First-principles data

- gallium orthotantalate (#141): AM05 calculated direct band gap 3.661 eV
- Fe3Ni3Si2 (#47), +1% biaxial strain in the (100) plane: LDA magnetic moment 0.77 Bohr magnetons per atom
- CeNi4Si (#65), -1.5% biaxial strain in the (001) plane: PBE cell volume per atom 13.7 Å3/atom
- rock-salt CrN (Fm-3m): PBEsol (remark: not the ground state) Debye temperature from elastic constants 644.0 K
- ZnSb (P6/mmm): r2SCAN cell volume per atom 23.5 Å3/atom [experiment: ZnSb (Pbca): volume = 24.41 Å³/atom (diffraction)]
- cadmium selenogallate (#82), on the lattice of CdGa2S4: MACE-MPA-0 (machine-learned potential) modulus of rigidity (Hill average) 18.72 GPa, Hill-averaged Young's modulus 51.06 GPa, elastic constant C11 83.72 GPa, elastic constant C12 47.35 GPa, elastic constant C13 58.85 GPa, elastic constant C33 66.59 GPa
- La2Pt3Pd3 (#115), -2% biaxial strain in the (100) plane: LDA (remark: doubtful) density of states within about 0.2 eV of the Fermi energy 0.413 states/eV per atom
- Ge2Cr2O5 (P-3m1): rev-vdW-DF2 density of states within about 0.2 eV of the Fermi energy 0.525 states/eV per atom, spin polarisation near the Fermi level 66.11 %, largest local magnetic moment (spin contribution) 2.319 μB
- WPt3 (#139), -2.25% biaxial strain in the (001) plane, other dimensions held: EAM (force field) minimum optical phonon frequency ω_min at the Γ point (imaginary modes negative) 99.49 cm^-1
- Si3Ge2Sn (Imm2): GFN1-xTB (tight binding) cell volume per atom 24.3 Å3/atom
- Sn3GeSi2N8 (#6), at 6 GPa: r2SCAN (remark: doubtful: the cell may not be fully relaxed) unit-cell edge length a 7.955 Å, c-axis length 8.253 Å, ρ 5.488 g cm⁻³, shortest Si nearest-neighbour distance 1.702 Å, dilatation ΔV/V -4.291 %
- LiLaSnP2 (#47): PET-OMAD-S (machine-learned potential) cell volume per atom 20.5 Å3/atom
- Tl4HgVO5 (#63): PBE+U unit-cell edge length a 10.21 Å, length of lattice vector b 7.371 Å, c-axis length 11.38 Å
- ordered Zr0.5Ti0.5Se2, two-dimensional structure, +1.6% biaxial strain in its plane: r2SCAN energy difference ΔE with respect to the unstrained lattice 5.194 meV per atom, mean in-plane 2D stress (positive = tensile) 1.291 N/m
- GaB3As2Sb2 (#156): r2SCAN+D3(BJ) density of states within about 0.2 eV of the Fermi energy 0.037 states/eV per atom
- defect chalcopyrite zinc selenogallate, +3% biaxial strain in the (001) plane, other dimensions held: PBE CBM effective mass 0.13 mₑ
- Na2ClF (P4/mmm): SevenNet-l3i5 (machine-learned potential) E_f -2.18 eV atom⁻¹
- RuCoSnAl (#99), -1% biaxial strain in the (001) plane: r2SCAN density of states within about 0.2 eV of the Fermi energy 0.313 states/eV per atom, spin polarisation near the Fermi level 29.96 %, largest local magnetic moment (spin contribution) 0.849 μB
- gallium monosulfide (#186): PBE+D3(BJ) E_f -0.73 eV atom⁻¹ [experiment: GaS (P63/mmc): formation enthalpy = -210 kJ/mol (298 K)]
- B2 PtMn (Pm-3m): WC (remark: not the ground state) density of states within about 0.2 eV of the Fermi energy 0.616 states/eV per atom, average band velocity magnitude at EF 5.633 10⁵ m/s, spin polarisation near the Fermi level -39.42 %, largest local magnetic moment (spin contribution) 3.785 μB [experiment: PtMn (P4/mmm): ordered moment = 4.3 μB (for Mn, neutron diffraction)]
- LuScNi4O8 (#12): PET-OMat-S (machine-learned potential) bulk modulus B0 148 GPa
- W3ReS4Se4 (#156): PBE+rVV10L calculated E_gap 0.00 eV
- HfNb4N5 (#71), at 15 GPa: r2SCAN+rVV10 density of states within about 0.2 eV of the Fermi energy 0.322 states/eV per atom
- InGaS2 (P-6m2): optB88-vdW minimum optical phonon frequency ω_min at the Γ point (imaginary modes negative) 27.72 cm^-1
- SrMgHfTiO6 (#216), on the lattice of BaMgHfTiO6: HSE06 calculated direct band gap 2.848 eV
- antifluorite dicopper selenide: r2SCAN longitudinal wave velocity of the polycrystalline aggregate 3.749 km/s, S-wave velocity of the polycrystalline material 0.851 km/s, Debye temperature from elastic constants 114.8 K [experiment: Debye temperature = 235 K (α)]
- cubic spinel cadmium dichromium tetraoxide, spins alternating (001) planes: PBEsol+U magnetic moment 0.00 Bohr magnetons per atom
- ordered Hf0.25Zr0.75S2 (#12): r2SCAN average distance from the S site to its 4 nearest neighbors 2.711 Å
- BaZrAl8 (#12), +1.2% uniaxial strain along [010]: r2SCAN (remark: doubtful) energy difference ΔE with respect to the unstrained lattice 0.958 meV per atom
- WTa3O8 (#65), +2% biaxial strain in the (001) plane: PBE cell volume per atom 12.1 Å3/atom
- HfPtSi (#216): PET-MAD-S 1.6+D3(BJ) (machine-learned potential) cell volume per atom 18.4 Å3/atom [experiment: HfPtSi (Pnma): volume = 15.91 Å³/atom (diffraction)]
- Cu2NbN2Br (#187): LDA density of states within about 0.2 eV of the Fermi energy 0.706 states/eV per atom